First-principles data

formula & space group & system & theory & remark & result & measured \\
\hline
tetragonal Ti2AgCu & P4mm, no. 99 & - & PET-MAD-S 1.6 (machine-learned potential) & - & shear modulus (VRH average) 53.24 GPa; Hill Young's modulus EH 138.8 GPa; elastic constant C11 157.0 GPa; elastic constant C12 109.5 GPa; elastic constant C13 95.92 GPa; elastic constant C33 146.0 GPa & - \\
hexagonal Ir2Si & P-62m, no. 189 & lattice parameters set to Pt2Si values & PBEsol & - & DOS within ~0.2 eV of EF 1.147 states/eV per atom & - \\
orthorhombic ZrCuGaAl & Pmmm, no. 47 & - & SCAN & - & calculated electronic band gap 0.00 eV & - \\
MgNiO2 & I41/amd & - & rigid-ion Morse (force field) & not the ground state & shear modulus (VRH average) 108.8 GPa; Hill Young's modulus EH 271.9 GPa; elastic constant C11 321.7 GPa; elastic constant C12 111.1 GPa; elastic constant C13 111.0 GPa; elastic constant C33 322.8 GPa & - \\
tetragonal InSbSe2 & P4/mmm, no. 123 & - & r2SCAN+D3(BJ) & doubtful & ΔEf -0.28 eV atom⁻¹ & - \\
RbYS2 & R-3m & at 2 GPa & PBEsol & - & average volume per atom 25.4 Å^3/atom & RbYS2 (R-3m) at ambient pressure: volume 26.95 Å³/atom (302 K, diffraction) \\
trigonal Lu2O2Te & P-3m1, no. 164 & under biaxial strain of -1% in the (10-10) plane & PBEsol & - & average volume per atom 17.2 Å^3/atom & - \\
monoclinic Sr2ZnO2I2 & C2/m, no. 12 & - & PBEsol & - & shear modulus (VRH average) 17.19 GPa; Hill Young's modulus EH 44.57 GPa; isotropic Poisson ratio (VRH) 0.296; polycrystalline longitudinal sound velocity 3.381 km s⁻¹; transverse acoustic velocity vT in polycrystalline form 1.819 km s⁻¹ & - \\
tetragonal Ag3BiTe4 & I-42m, no. 121 & - & HSE06 & - & calculated electronic band gap 0.00 eV & - \\
rhombohedral PbCdSe2 & R3m, no. 160 & - & rVV10 & - & lowest optical-branch frequency at the BZ center (negative for an imaginary mode) 25.30 cm⁻¹ & - \\
monoclinic CdPSeS2 & C2/m, no. 12 & - & HSE06+D3 & without LO-TO splitting & highest phonon wavenumber at q = 0 (without LO–TO splitting) 580 cm⁻¹ & - \\
Pd2AuSn & Fm-3m & - & LDA & - & DOS within ~0.2 eV of EF 0.427 states/eV per atom; average band velocity magnitude at EF 8.729 10⁵ m/s & - \\